Q: What does r2SCAN+D3(BJ) give for the (100) surface of Ga4AlP5 (space group Imm2) (7.8 Å film) (remark: doubtful: the k-points may have missed a band edge, or a crossing of bands)?
A: The calculated energy band gap is 1.64 eV.

Q: What does GGA-PBEsol give for R8 Ge (space group No. 148)?
A: The calculated energy band gap is 0.00 eV.

Task: estimate the GGA-PBE result for a (110)-oriented cubic CaSO4 surface (space group No. 216) (9.1 Å thin film).
Answer: calculated energy band gap 4.01 eV

Task: estimate the HSE03 result for a (110)-oriented tetragonal MgZnO2 surface (space group No. 123) (8.5 Å thin film).
Answer: calculated energy band gap 2.65 eV
Experimentally, MgZnO2 (alloy, P63mc) has a band gap of 4.5 eV (film).

Q: What does HSE06@PBE give for monoclinic HfZrN2O (space group No. 8)?
A: The calculated energy band gap is 3.08 eV.

Task: estimate the GGA-PBEsol result for a (100) slab of TiO2(B) (space group No. 12) (11.8 Å thin film).
Answer: calculated energy band gap 2.79 eV
Experiment gives TiO2 (TiO2 (B), C2/m) a band gap of 3.0 eV (n-type).

Q: What does r2SCAN+D3(BJ) give for a two-dimensional crystal of rhombohedral In2TeSe (space group No. 160) (number of layers: 2)?
A: The calculated energy band gap is 1.18 eV.

Task: estimate the PBE0@PBE result for a two-dimensional crystal of trigonal GeH (space group No. 164) (number of layers: 3).
Answer: calculated energy band gap 2.55 eV

Task: estimate the PBE0 result for In2PAs (space group Pmn21).
Answer: calculated energy band gap 1.36 eV

Q: What does PBE+D3(BJ) give for a (100)-oriented monoclinic GeSiN2O surface (space group No. 4) (19.2 Å thin film)?
A: The calculated energy band gap is 3.02 eV.

Q: What does GLLB-SC give for tetragonal GeSiO4 (space group No. 109)?
A: The calculated energy band gap is 4.85 eV.

Task: estimate the HSE06@PBE result for Cd3ZnSe4 (space group P3m1).
Answer: calculated energy band gap 1.51 eV

Q: What does PBE0 give for tetragonal HfZrTi2O8 (space group No. 82)?
A: The calculated energy band gap is 5.55 eV.

Task: estimate the HSE06@PBE result for the (11-20) surface of CsLuS2 (space group R-3m) (4.0 Å film).
Answer: calculated energy band gap 3.92 eV

Task: estimate the PW91 result for a (100)-oriented orthorhombic Pt2GeSi surface (space group No. 31) (5.4 Å thin film).
Answer: calculated energy band gap 0.00 eV

Task: estimate the HSE06@PBE result for orthorhombic Ag5Cl3IBr (space group No. 44).
Answer: calculated energy band gap 1.91 eV